Calculated properties

orthorhombic intermetallic CrCo5 (Cmmm, No. 65) by DFT (PBEsol) (remark: doubtful) -> mass density 9.337 g/cm³, mean NN distance 2.431 Å, unit-cell parameter a 3.452 Å, unit cell dimension b 10.33 Å, length of lattice vector c 3.457 Å, ⟨dNN⟩ (Co site, 12-fold coordination) 2.440 Å
BaPtNiAl5 (Imm2) by PET-OMat-S (machine-learned potential) -> formation enthalpy -0.6 eV/atom
rhombohedral CaO8Rb2Se2 (R-3m, No. 166) by HSE06 hybrid DFT -> volume 16 Å3/atom
orthorhombic Cd3Mg2S4Se (Imm2, No. 44) by HSE06 hybrid DFT -> theoretical direct gap Eg,dir 1.766 eV
1T-ZrTe2 (P-3m1) by DFT-LDA -> electronic DOS in a window of about ±0.2 eV centered on the Fermi energy 0.331 states/eV per atom, mean carrier speed at the Fermi energy 4.374 10⁵ m/s
cubic rubidium cadmium fluoride (Pm-3m, No. 221) by r2SCAN+rVV10 -> CBM effective mass 0.44 mₑ
Al3PAsSb (P3m1) by OFR2 -> theoretical E_gap 0.6 eV
rhombohedral Ca3O6Se (R-3, No. 148) by r2SCAN meta-GGA -> formation enthalpy -2.4 eV/atom
tetragonal intermetallic YFe2Al2 (I4/mmm, No. 139) by mBEEF -> volume 17 Å3/atom
monoclinic SSe2TeZn4 (Cm, No. 8) by HSE06 hybrid DFT (remark: doubtful: it includes the strain energy of another functional's geometry) -> energy per atom referenced to the Pm-ordered phase with 62% unlike pairs -6.843 meV per atom
orthorhombic Al5As3Se3 (Pmm2, No. 25), under an applied pressure of 2 GPa by SCAN+rVV10 (remark: doubtful) -> CBM effective mass 0.33 mₑ
orthorhombic CSi3Sn4 (Amm2, No. 38) by r2SCAN meta-GGA -> electronic DOS in a window of about ±0.2 eV centered on the Fermi energy 0.082 states/eV per atom
Mg3SnSe2Te2 (R3m), -2.4% biaxial strain in the (11-20) plane by PET-MAD-S 1.6 (machine-learned potential) -> ΔE vs. the undeformed cell 9.629 meV per atom, average in-plane stress (tensile positive) -2.640 GPa
cubic intermetallic ZrTiIr6 (Fm-3m, No. 225), ε_[001] = +0.8%, uniaxial by TM -> volume 15 Å3/atom
K2S3 (Cmc21), +1.6% uniaxial strain along [100] by DFT (PBEsol) -> unit-cell parameter a 7.283 Å, unit cell dimension b 9.939 Å, length of lattice vector c 7.278 Å, mass density 2.199 g/cm³, mean NN distance 2.506 Å, shortest K–X distance (X in the first shell) 3.079 Å; vs experiment: K2S3 (Cmc21): a = 7.309, b = 9.914, c = 7.473 Å (diffraction, on the paper's own axes); unstrained K2S3 (Cmc21): density 2.102 g/cm³
tetragonal intermetallic Sc3Cd2In (P4/mmm, No. 123), (100) biaxial strain, ε = +1.2% by DFT (PBEsol) -> electronic DOS in a window of about ±0.2 eV centered on the Fermi energy 1.003 states/eV per atom, ΔE vs. the undeformed cell 0.966 meV per atom, average in-plane stress (tensile positive) 0.667 GPa
Mn3Al5 (Cmmm), +1.5% biaxial strain in the (001) plane by AM05 -> electronic DOS in a window of about ±0.4 eV centered on the Fermi energy 0.562 states/eV per atom, highest spin magnetic moment among all atomic sites 2.439 μ_B
orthorhombic intermetallic Pt2Al (Pmma, No. 51) by PET-OMAD-S (machine-learned potential) -> volume 14 Å3/atom
triclinic intermetallic Y2Au2ZnHg2 (P-1, No. 2) by HSE06 hybrid DFT (remark: doubtful: it includes the strain energy of another functional's geometry) -> energy relative to the ordered Cm structure -10.55 meV per atom
cubic strontium yttrium iron oxide (Sr2YFeO6) (Fm-3m, No. 225) by vdW-DF2 -> VRH Poisson's ratio 0.327, longitudinal wave velocity of the polycrystalline aggregate 6.324 km/s, vt (polycrystal) 3.207 km/s, Debye temperature from elastic wave velocities 444.9 K
rhombohedral intermetallic Ag2CuAl4 (R3m, No. 160), (0001) biaxial strain, ε = -2% by r2SCAN meta-GGA (remark: doubtful) -> electronic DOS in a window of about ±0.2 eV centered on the Fermi energy 0.264 states/eV per atom
PbCdZnSe3 (P3m1) by HSE06 hybrid DFT -> theoretical direct gap Eg,dir 2.074 eV
monoclinic C14H4S12 (P21, No. 4), ε_[100] = -2.4%, uniaxial by r2SCAN+D3(BJ) -> ΔE vs. the undeformed cell 0.685 meV per atom, σ (uniaxial, tension positive) -0.616 GPa
tetragonal intermetallic Fe4Ni2InGa (P-4m2, No. 115) by MS-B86bl -> net spin moment 1.3 μB/atom